compound & symmetry & case & theory & remark & result & lab value \\
\hline
AgZn2AlSe4 & Pm & - & PET-OMat-S (machine-learned potential) & - & min. optical phonon freq. at Γ (imag. as negative) 22.09 cm⁻¹ & - \\
orthorhombic rubidium lithium zirconium sulfide Rb$_2$Li$_2$ZrS$_4$ & #21 & - & PET-MAD-S 1.6+D3(BJ) (machine-learned potential) & - & min. optical phonon freq. at Γ (imag. as negative) 31.68 cm⁻¹ & - \\
Cs2Cu2Cd2Se3S & Cm & +1.5% uniaxial strain along [100] & HSE06 hybrid DFT & - & theoretical minimum direct band gap 3.164 eV; orientationally averaged effective hole mass (harmonic average) 1.087 m0; strain energy per atom 0.467 meV atom⁻¹; uniaxial normal stress (compression negative) 0.324 GPa & - \\
tetragonal GeSe$_2$ & #122 & ε$_{biax}$ = +1.6% in the (001) plane & r2SCAN meta-GGA & - & orientationally averaged effective hole mass (harmonic average) 0.525 m0; strain energy per atom 0.659 meV atom⁻¹; half-trace of the in-plane stress tensor (compression negative) 0.237 GPa & - \\
cubic V-Ir compound VIr$_3$ & #221 & under 2 GPa pressure & r2SCAN meta-GGA & - & cell volume per atom 13.7 Å³ per atom & VIr3 (Pm-3m) at ambient pressure: volume = 13.83 Å³/atom (diffraction) \\
triclinic C$_4$H$_{20}$Cl$_6$Ir$_2$O$_6$ & #2 & ε$_{biax}$ = +1.6% in the (001) plane & r2SCAN+D3(BJ)-ATM & - & theoretical minimum direct band gap 2.512 eV & - \\
monoclinic copper bismuth oxide CuBiO$_2$ & #11 & ε$_{biax}$ = -0.75% in the (001) plane & GGA-PBEsol & - & strain energy per atom 0.632 meV atom⁻¹; half-trace of the in-plane stress tensor (compression negative) -0.697 GPa & - \\
trigonal GaAlCu$_3$NiHf$_2$ & #156 & ε$_{biax}$ = +2.25% in the (0001) plane & r2SCAN meta-GGA & doubtful & strain energy per atom 13.66 meV atom⁻¹ & - \\